Computed values

(112̄0)-oriented ordered AgTa₀.₅Nb₀.₅O₃ surface in R3̄, slab thickness = 8.2 Å by LDA (remark: doubtful: it includes the strain energy of another functional's geometry) -> surface energy γ 1.40 J/m²
ordered In₀.₇₅Ga₀.₂₅N in Cm by PBEsol -> enthalpy of formation -0.14 eV atom⁻¹
aluminium diboride (AlB₂) in P6/mmm by SevenNet-0 (machine-learned potential) -> volume per atom 8.6 Å³/atom
RuCoAl₂ in I4/mmm, Pt_Ru center, Pt doping level: 25% by PW91 (remark: doubtful) -> mean density of states in a window of roughly ±0.4 eV centred on EF 0.318 states/eV per atom
ordered In₀.₃₇₅Ga₀.₂₅Al₀.₃₇₅N in P3m1, neutral Al_Ga center (site 2 of 2), 48 atoms per supercell, pure elements as reference by LDA (remark: doubtful: it includes the strain energy of another functional's geometry) -> E_form -1.80 eV
(100)-oriented LaCu₂Si₂ surface in I4/mmm, slab thickness = 4.1 Å by r2SCAN -> workfunction 3.73 eV
(100)-oriented TiVGe₂Si₂ surface in C2, slab thickness = 8.3 Å by r2SCAN -> mean density of states in a window of roughly ±0.2 eV centred on EF 0.589 states/eV per atom
CoPtAl2 in P4/mmm, (110) surface, 6.4 Å film by LDA (remark: doubtful: it includes the strain energy of another functional's geometry) -> surface energy γ 1.95 J/m²
(110)-oriented TiRu₂Cu surface in P4/mmm, slab thickness = 6.5 Å by PBE -> workfunction 4.46 eV
ordered Si₀.₅Ge₀.₅ in Pmma, Ta_Si center, on 1 of 16 sublattice sites by PBEsol -> net spin magnetic moment per cell 0.922 μB, largest local spin magnetic moment μ_spin 0.467 μB
ordered Ta₀.₂Nb₀.₈N in P6̄m2 by PBEsol -> bulk elastic modulus 343 GPa
rock-salt TiC in Fm-3m by PBEsol -> a-axis lattice constant 4.298 Å [lab value: a = 4.326 Å]
(112̄0)-oriented ordered TlCl₀.₅Br₀.₅ surface in R3̄m, slab thickness = 6.8 Å by PBEsol -> electron affinity 3.50 eV
NaLuO₂ in I4₁/amd by HSE06@PBE -> calculated maximum gap around the Fermi energy 5.881 eV, calculated HOMO-LUMO energy gap ΔEHL 5.881 eV
AlN in F-43m by PET-MAD-S 1.6 (machine-learned potential) -> volume per atom 10.4 Å³/atom [lab value: AlN (P63mc): volume 10.43 Å³/atom (diffraction)]
Ti4CN in I-4m2, (100) surface, 4.2 Å film by LDA -> surface energy γ 2.26 J/m²
hafnium(IV) silicate (HfSiO₄) in Cmmm, neutral V_Si center, 24 atoms per supercell, pure elements as reference by MACE-MPA-0 (machine-learned potential) -> E_form 11.93 eV
Cd3HgTe4 in P-43m, S substituting for Te, 1 in 16 by PBEsol -> substitution energy -0.21 eV
TiSiC2 in R3m, neutral Ti vacancy, 28-atom cell by HSE03 -> calculated HOMO-LUMO energy gap ΔEHL 0.000 eV, net spin magnetic moment per cell 2 μB, largest local spin magnetic moment μ_spin 0.385 μB
ZrTiSi2, (100) film, about 8 Å thick (on the ordered crystal's own axes) by WC -> workfunction 3.76 eV
(100)-oriented TaWN₂ surface in Imm2, slab thickness = 5.8 Å by r2SCAN -> mean nearest-neighbor separation 2.098 Å, vertical distance between the film's topmost and bottommost nuclei 4.200 Å, separation of the closest pair of atoms 2.054 Å
Ag₂FeNi₃O₈ in R3̄m by PBE (remark: doubtful) -> volume per atom 11.0 Å³/atom
Ru₂GaP in P2₁ by PBE -> separation of the closest pair of atoms 2.311 Å
(100)-oriented ordered Hf₀.₅Ti₀.₅MoSi₂ surface in C2/m, slab thickness = 6.3 Å by PBEsol -> workfunction 4.05 eV
(100)-oriented ordered Ga₀.₈Al₀.₂P surface in Imm2, slab thickness = 7.8 Å by r2SCAN -> calculated direct gap Eg,dir 1.586 eV
Al4GeSiS10 in Pmn21, neutral S vacancy (site 5 of 8), 32-atom cell by HSE06 -> calculated maximum gap around the Fermi energy 2.392 eV, calculated HOMO-LUMO energy gap ΔEHL 2.392 eV
BaSrHgBi₂ in Ima2 by PBEsol -> mean density of states in a window of roughly ±0.4 eV centred on EF 0.251 states/eV per atom, Ba₂HgBi₂–Sr₂HgBi₂ mixing energy (Ibam endmembers as reference) 7.380 meV/atom
CoNiRuSi₆ in Imm2 by PBEsol -> volume per atom 13.4 Å³/atom
RuRh₂CoAl₄ in P4mm by PBEsol -> mean density of states in a window of roughly ±0.2 eV centred on EF 0.303 states/eV per atom, Hill-averaged shear modulus GH 121.3 GPa, modulus of elasticity (Hill average) 305.0 GPa, single-crystal elastic constant C11 355.9 GPa, single-crystal elastic constant C12 133.8 GPa, single-crystal elastic constant C13 135.8 GPa
GeSiO4 in Pmn21, (100) surface, 5.6 Å film by HSE06@PBE -> calculated direct gap Eg,dir 4.694 eV
SnGeO4, (010) film, about 7 Å thick (on the ordered crystal's own axes) by PBEsol -> a-axis lattice constant 4.911 Å, length of lattice vector b 4.927 Å, mean nearest-neighbor separation 1.883 Å, z_max − z_min of the atomic positions 6.630 Å
SnGe3S7Se in P3m1 by PET-OMAD-S+D3(BJ) (machine-learned potential) -> bulk elastic modulus 48 GPa